r2SCAN run on Ba₄O(O₂)₃ (No. 139) finished: formation energy from the elements = -2.20 eV atom⁻¹
r2SCAN+U run on LiMg₄AlV₄O₁₀ (No. 2) finished: formation energy from the elements = -2.65 eV atom⁻¹
r2SCAN run on ThCr2Si2-type SrCo2Si2 (I4/mmm) finished: formation energy from the elements = -0.46 eV atom⁻¹
r2SCAN run on BePtBr₆ (No. 1) finished: formation energy from the elements = -0.63 eV atom⁻¹
HSE06+D3 run on Zn₂SiS₄ (No. 62) finished: formation energy from the elements = -0.80 eV atom⁻¹
r2SCAN+rVV10 run on Cu₄Hf₃S₈ (No. 212) finished: formation energy from the elements = -1.16 eV atom⁻¹
r2SCAN run on Ta₂CSe (No. 164) finished: formation energy from the elements = -0.70 eV atom⁻¹
r2SCAN run on B2 NiSi finished: formation energy from the elements = -0.24 eV atom⁻¹; vs measured: NiSi (Pnma): formation enthalpy -86.3 kJ/mol
r2SCAN+rVV10 run on SrY₂Te₄ (No. 10) finished: formation energy from the elements = -1.77 eV atom⁻¹
r2SCAN+rVV10 run on zinc-blende MnSe (F-43m) finished: formation energy from the elements = -0.91 eV atom⁻¹; vs measured: MnSe (α, Fm-3m): formation enthalpy -174.2 kJ/mol (298.15 K, weighted average of high-temperature measurements, vapour pressure and emf)
r2SCAN run on CsTi15N18 (P-31m) finished: formation energy from the elements = -1.73 eV atom⁻¹
r2SCAN+rVV10 run on Be₂WO₄N₃F₂ (No. 36) finished: formation energy from the elements = -2.13 eV atom⁻¹
r2SCAN+U run on Ni₅Ta₃O₁₂ (No. 148) finished: formation energy from the elements = -2.14 eV atom⁻¹
r2SCAN run on Os₃Ir₇Al₁₁ (No. 65) finished: formation energy from the elements = -0.91 eV atom⁻¹
r2SCAN run on Ag2GaO3 (C2/m) finished: formation energy from the elements = -0.95 eV atom⁻¹
r2SCAN run on Cd₃GeTe₄ (No. 215) finished: formation energy from the elements = -0.34 eV atom⁻¹
r2SCAN+U run on CrTi(BO₃)₂ (No. 148) finished: formation energy from the elements = -2.76 eV atom⁻¹
r2SCAN run on CaYO(BO₃) (No. 62) finished: formation energy from the elements = -3.38 eV atom⁻¹
r2SCAN+D4 run on Nb2S (P4/nmm) finished: formation energy from the elements = -0.79 eV atom⁻¹
r2SCAN run on Nb₁₄Al₆BC₇ (No. 176) finished: formation energy from the elements = -0.51 eV atom⁻¹
r2SCAN run on RbAgCuTaS₄ (No. 40) finished: formation energy from the elements = -0.97 eV atom⁻¹
r2SCAN run on NdFe₂Si₂ (No. 139) finished: formation energy from the elements = -0.52 eV atom⁻¹
r2SCAN run on ErRu₂H₅ (No. 65) finished: formation energy from the elements = -0.25 eV atom⁻¹
r2SCAN run on Y₃Sc₇O₁₄ (No. 8) finished: formation energy from the elements = -3.73 eV atom⁻¹
r2SCAN run on GdLuO₃ (No. 62) finished: formation energy from the elements = -3.74 eV atom⁻¹
HSEsol run on Ba₂₄In₁₅BiP₃₂ (No. 1) finished: formation energy from the elements = -0.93 eV atom⁻¹
r2SCAN run on CuPd₇S₈ (No. 81) finished: formation energy from the elements = -0.42 eV atom⁻¹
r2SCAN run on Cu₃VSe₄ (No. 42) finished: formation energy from the elements = -0.51 eV atom⁻¹
vdW-DF3-opt2 run on 3R-TaS₂ (No. 160) finished: formation energy from the elements = -1.14 eV atom⁻¹; vs measured: TaS2 (phase not stated): formation enthalpy -354 kJ/mol (298.15 K)
PBEsol run on TaRu₃C (No. 221) finished: formation energy from the elements = -0.10 eV atom⁻¹
HSE06+D3 run on P2O3 (P21) finished: formation energy from the elements = -1.70 eV atom⁻¹; vs measured: P4O6 (P21/m): formation enthalpy -1640.1 kJ/mol (298 K)
r2SCAN run on Ca₄AgTe₅ (No. 156) finished: formation energy from the elements = -1.46 eV atom⁻¹